Calculated properties

Q: What does PET-OMAD-S (machine-learned potential) give for ordered PbS0.25Se0.5Te0.25 [No. 12] (-0.75% isotropic strain within the (001) plane)?
A: The atomic volume is 28.7 Å³ per atom.

Q: What does GGA-PBEsol give for CrIr2Ni [No. 119]?
A: The atomic volume is 12.6 Å³ per atom.

Task: estimate the PET-OMat-S (machine-learned potential) result for NbCuTe2 [No. 11].
Answer: atomic volume 22.9 Å³ per atom

Q: What does r²SCAN give for CsPdO6I [P312]?
A: The atomic volume is 17.6 Å³ per atom.

Task: estimate the GAM result for Ag12Al5Zn [No. 189].
Answer: atomic volume 17.3 Å³ per atom

Task: estimate the PET-MAD-S 1.6 (machine-learned potential) result for In3GaAl2N6 [No. 6] (ordered Pm structure with 50% unlike-atom pairs).
Answer: atomic volume 12.9 Å³ per atom

Q: What does GGA-PBEsol give for ordered Sc0.25In0.5Al0.25N [No. 123]?
A: The atomic volume is 11.4 Å³ per atom.

Q: What does rev-vdW-DF2 give for PtAl5 [No. 164]?
A: The atomic volume is 16.1 Å³ per atom.

Experimentally, W (Im-3m) has a volume of 15.85 Å³/atom (298 K, diffraction).
Q: What does r²SCAN give for W [P63/mmc]?
A: The atomic volume is 16.3 Å³ per atom.

Task: estimate the HSE result for AgCd2AlTe4 [I-42m].
Answer: atomic volume 33.1 Å³ per atom

Task: estimate the GGA-PBEsol result for Sc2Rh4ZnSn [R-3m].
Answer: atomic volume 15.3 Å³ per atom

Q: What does vdW-DF give for Sr3Ga2Se6 [I4/mmm]?
A: The atomic volume is 30.1 Å³ per atom.

Task: estimate the TM result for Co3In2 [No. 164].
Answer: atomic volume 15.5 Å³ per atom

In the lab, C6H9NO4S (P21/c) shows a volume of 9.81 Å³/atom (223 K, diffraction).
Q: What does r2SCAN+D3(BJ)-ATM give for C6H9NO4S [No. 14]?
A: The atomic volume is 9.5 Å³ per atom.

Experimentally, Y5Mo2O12 (C2/m) has a volume of 13.10 Å³/atom (diffraction).
Q: What does SevenNet-0 (machine-learned potential) give for Y5Mo2O12 [No. 12]?
A: The atomic volume is 13.6 Å³ per atom.

In experiments on Cr3Os (Pm-3n), the volume is 12.85 Å³/atom (diffraction).
Q: What does GAM give for A15 Cr3Os?
A: The atomic volume is 12.3 Å³ per atom.

Q: What does PBEsol+D3(BJ) give for C8H6Se2 [No. 14]?
A: The atomic volume is 11.2 Å³ per atom.

Q: What does HSE give for SrZnSn [No. 187]?
A: The atomic volume is 29.0 Å³ per atom.

Task: estimate the GGA-PBEsol result for ScBiS [No. 129].
Answer: atomic volume 22.9 Å³ per atom

Q: What does HSE give for Pb5SnSe6 [No. 164]?
A: The atomic volume is 29.0 Å³ per atom.

In experiments on C6Al2Cl10N2S4 (P-1), the volume is 22.63 Å³/atom (293 K, diffraction).
Q: What does r2SCAN+D3(BJ) give for C6Al2Cl10N2S4 [P-1]?
A: The atomic volume is 21.8 Å³ per atom.

Task: estimate the GGA-PBEsol result for Ag7Al [No. 47].
Answer: atomic volume 16.5 Å³ per atom

Q: What does GGA-PBEsol give for Nb11W [Immm] (-1.5% uniaxial strain along [010])?
A: The atomic volume is 17.3 Å³ per atom.

Q: What does GGA-PBEsol give for LiBGeS4 [No. 82] (ordered I-4 structure with 100% unlike-atom pairs)?
A: The atomic volume is 18.7 Å³ per atom.

Task: estimate the HISS result for MnCo2B4 [No. 71] (remark: doubtful).
Answer: atomic volume 7.7 Å³ per atom

Q: What does HSE06+D3 give for C7H4BrNS [No. 4] (at p = 4.5 GPa)?
A: The atomic volume is 10.4 Å³ per atom.

Q: What does MACE-MPA-0 (machine-learned potential) give for ScInTe2 [No. 166]?
A: The atomic volume is 31.2 Å³ per atom.

Q: What does r²SCAN give for Ti3Cr2C2N3 [No. 107] (remark: doubtful)?
A: The atomic volume is 9.5 Å³ per atom.

Q: What does GGA-PBEsol give for PbLaAlS4 [No. 11]?
A: The atomic volume is 23.4 Å³ per atom.

Q: What does LDA give for ordered CdS0.8Se0.2 [No. 87] (uniaxial strain ∥ [001]: +2%)?
A: The atomic volume is 19.9 Å³ per atom.

Task: estimate the r²SCAN result for ScTaAu8 [No. 83].
Answer: atomic volume 17.5 Å³ per atom

Q: What does HSE give for TaNb2Mo2W6 [Cm] (-3% biaxial strain in the (100) plane)?
A: The atomic volume is 15.7 Å³ per atom.